DFT results

Within GGA-PBE, β-Li3PO4 (-0.75% biaxial strain in the (100) plane) (remark: without LO-TO splitting) is found to have a maximum zone-center phonon frequency (no LO-TO splitting) of 1012 cm-1. When unstrained Li3PO4 (Pmn21) is measured, the highest zone-centre phonon is 1093 cm⁻¹ (powder, infrared absorption). monoclinic Hg2ZnTe3 in C2, monoclinic (-1% biaxial strain in the (001) plane) was studied in RPBE+D3, where its electron effective mass equals 0.23 mₑ. trigonal GeSi3O8 in P3, trigonal was studied in RPBE, where its harmonic mean of the directional hole effective masses equals 1.886 mₑ. Within r²SCAN, monoclinic GaAl3N4 in Pm, monoclinic (+2.4% shear strain between [100] and [010]) is found to have an electron effective mass of 0.29 mₑ.